DFT results

Calculations on a (010)-oriented surface of Ga₃AlPAs₃ in Cm (slab thickness = 4.0 Å) with GGA-PBEsol yield a surface energy of 0.61 J/m².

With r²SCAN+D3(BJ), we obtain for a sheet of ZrSeS2 in Pm (1 layer) (remark: doubtful) an ionization potential of 5.98 eV.

Calculations on Ti substituting for Bi in GeBiSbSe4 in R3m (1 in 4) with GGA-PBEsol yield a net spin moment of the cell of 0.959 μB and a largest spin moment on one atom of 0.566 μB.

With GGA-PBE, we obtain for TaCo₂Ag in P4/mmm a lattice constant a of 4.021 Å and a lattice constant c of 3.381 Å.

With LAK, we obtain for a nanosheet of CdCl₂ (cadmium(II) chloride) in R-3m (number of layers: 1) an ionization potential of 8.50 eV.

Calculations on In replacing Si (InSi) (site 2 of 2) in LaSi₂NbO₈ in I-4m2 (1 in every 6 substituted) with GGA-PBE (remark: doubtful) yield a net spin moment of the cell of 0.333 μB and a largest spin moment on one atom of 0.108 μB.

With LDA, we obtain for the (010) surface of SnSiO4 in Cmmm (13.0 Å film) (remark: doubtful: it includes the strain energy of another functional's geometry) a surface energy of 1.48 J/m².

Calculations on Hf₃TiO₈ in Immm with GGA-PBEsol yield a volume of 11.8 Å³ per atom.

Calculations on Mo₃CrN₄ in P-6m2 with GGA-PBEsol yield an elastic constant C33 of 829.5 GPa, an elastic constant C44 of 225.3 GPa, a Poisson's ratio (Hill average) of 0.250, a longitudinal speed of sound in a polycrystal of 8.789 km/s, a transverse speed of sound in a polycrystal of 5.072 km/s and an elastic Debye temperature of 796.4 K.

Calculations on a nanosheet of Pd₂TeSe₃ in P2₁ (number of layers: 1) with r²SCAN (remark: doubtful: it includes the strain energy of another functional's geometry) yield a cleavage energy of 0.04 J/m².

With PBE+D3(BJ), we obtain for WVS₂Se₂ in P3m1 a density of states within about 0.4 eV of the Fermi level of 0.303 states/eV per atom, a spin polarisation near the Fermi level of -19.40 % and a largest spin moment on one atom of 0.642 μB.

With GGA-PBEsol, we obtain for a (11-20)-oriented surface of InAl₂BP₄ in P3m1 (slab thickness = 7.5 Å) a calculated band gap of 1.30 eV.

With GGA-PBE, we obtain for a nanosheet of FePTe₃ a lattice constant a of 6.691 Å, a mean distance to the nearest neighbour of 2.491 Å, a height between the outermost atoms of 3.008 Å and a mean distance from P to its nearest neighbour of 2.169 Å.

With GGA-PBE, we obtain for a (10-10)-oriented surface of Pb₃SeTe₂ in P-3m1 (slab thickness = 3.9 Å) an ionization potential of 4.14 eV.

Calculations on a (010)-oriented surface of BaCuF₄ in Cmc2₁ (slab thickness = 21.4 Å) with r²SCAN yield a work function of 5.60 eV.

With PET-OMAD-S (machine-learned potential), we obtain for a (101)-oriented surface of β-BaZn₂As₂ (slab thickness = 11.7 Å) a surface energy of 0.60 J/m².

With GGA-PBE, we obtain for Mn₂CdSi in P4/mmm a density of states within about 0.4 eV of the Fermi level of 0.607 states/eV per atom, a spin polarisation near the Fermi level of -38.91 % and a largest spin moment on one atom of 2.203 μB.

Calculations on Al replacing Zn (AlZn) (site 2 of 2) in Mg₄Zn₃O₇ in R-3m (16.7% Al doping) with GGA-PBE yield a mean distance from the doped site to its 6 nearest neighbours of 1.983 Å and a change in volume per atom of 1.938 %.

Calculations on neutral antisite S on the Mo sublattice (SMo) (next to 6 Se) in W₂Mo₃S₃Se₇ in Cm (30-atom cell, μi = μi(pure element)) with r²SCAN+D3(BJ) yield a defect formation energy of 5.18 eV.

With PBE+D3, we obtain for a neutral Se-on-S antisite in In4Se3S in P3m1 (32-atom cell, from the pure elements) (remark: doubtful: it includes the strain energy of another functional's geometry) a defect formation energy of 0.19 eV.

With SevenNet-l3i5+D3(BJ) (machine-learned potential), we obtain for Ga substituting for Al (site 1 of 2) in In5Al2P7 in Cm (1 in 6) a substitution energy of 0.39 eV.

With LAK, we obtain for neutral antisite Bi on the Sb sublattice (BiSb) in a sheet of SnBiSbTe₄ (28-site supercell) (remark: doubtful) an electron affinity of 3.97 eV.

Calculations on GaSc₃N₄ in P-43m with GGA-PBEsol yield a lattice constant a of 4.765 Å.

Calculations on Se replacing Te (SeTe) (site 1 of 2) in CsTe₂O₆ in R-3m (1 in every 8 substituted) with r²SCAN yield a lattice constant a of 7.339 Å, a lattice constant c of 17.88 Å, a mean distance from the doped site to its 6 nearest neighbours of 2.021 Å and a change in volume per atom of -2.483 %.

Measurements on Y2O2S (P-3m1) find a band gap of 4.8 eV. With HSE06@PBE, we obtain for hexagonal yttrium oxysulphide a calculated band gap of 4.19 eV.

With GGA-PBEsol, we obtain for the (100) surface of Ba2SnPbO6 in I4/m (11.8 Å film) an electron affinity of 5.68 eV.

Calculations on FeCoSi4 in R-3m with GGA-PBEsol yield a volume of 12.7 Å³ per atom.

Calculations on P substituting for S (3-fold site) in a sheet of Bi4S3Te3 (1 in 6) with r²SCAN (remark: doubtful) yield a work function of 5.91 eV.

With HSE06@PBE, we obtain for CdBiS₂Cl in Pnma a calculated band gap of 2.89 eV.

Calculations on neutral antisite Si on the Ge sublattice (SiGe) (site 1 of 5) in SiGe₅N₈ in Pm (42-atom cell, μi = μi(pure element)) with MACE-MPA-0 (machine-learned potential) yield a defect formation energy of -2.31 eV.

With GGA-PBE, we obtain for Ge substituting for Al (site 2 of 3) in GaAl3O6 in R3 (1 in 12) a lattice constant a of 4.905 Å, a lattice constant c of 13.36 Å, a mean distance from the doped site to its 6 nearest neighbours of 2.088 Å and a change in volume per atom of 2.251 %.

When CaAg (Cmcm) is measured, the volume is 27.22 Å³/atom (diffraction). Calculations on CaAg in Cmcm with PBE+D3(BJ) yield a volume of 26.0 Å³ per atom.